BaC<sub>2</sub>O<sub>5</sub> (space group #7) / HSE / calculated least direct gap: 7.19 eV / calculated band gap with spin-orbit coupling: 7.16 eV / density: 3.45 g/cm³ / energy above competing phases: 26 meV/atom
Be3PoTe2 (space group Imm2) / HSE / calculated least direct gap: 2.72 eV
BeSi<sub>3</sub>B<sub>21</sub>As<sub>3</sub> (space group #1) / HSE / calculated least direct gap: 2.45 eV
GaSCl (space group #58) / HSE06+D3 / calculated least direct gap: 4.37 eV / density: 3.26 g/cm³ / energy above competing phases: -23 meV/atom
HgCdP4 (space group C2221) / HSE / calculated least direct gap: 1.05 eV
Zn<sub>3</sub>SnGeTe<sub>5</sub> (space group #160) / HSE / calculated least direct gap: 1.46 eV / calculated band gap with spin-orbit coupling: 1.21 eV
MgGeN<sub>2</sub> (space group #26) / HSE / calculated least direct gap: 3.42 eV / calculated band gap with spin-orbit coupling: 3.42 eV [lab value: MgGeN2 (Pna21): band gap = 4.28 eV (film, optical transmittance)]
Na<sub>2</sub>AlTaO<sub>5</sub> (space group #9) / HSE / calculated least direct gap: 4.24 eV
Na2SnS2F2 (space group R-3m) / r²SCAN / calculated least direct gap: 2.13 eV
ZnBeS<sub>2</sub> (space group #122) / HSE / calculated least direct gap: 4.15 eV
B<sub>2</sub>O<sub>3</sub> (space group #60) / HSE / calculated least direct gap: 10.82 eV
GdYO<sub>2</sub>Te (space group #107) / HSE / calculated least direct gap: 2.20 eV
LiGa<sub>3</sub>SnP<sub>4</sub> (space group #156) / HSE / calculated least direct gap: 2.48 eV
Be2AlF7 (space group R-3) / r²SCAN / calculated least direct gap: 9.23 eV
InGeAsSe (space group R3m) / HSE06+D3 / calculated least direct gap: 1.01 eV / density: 5.58 g/cm³ / energy above competing phases: 62 meV/atom
(NF<sub>3</sub>)(CF<sub>4</sub>) (space group #14) / HSE06+D3 / calculated least direct gap: 9.40 eV / density: 1.89 g/cm³ / energy above competing phases: 0 meV/atom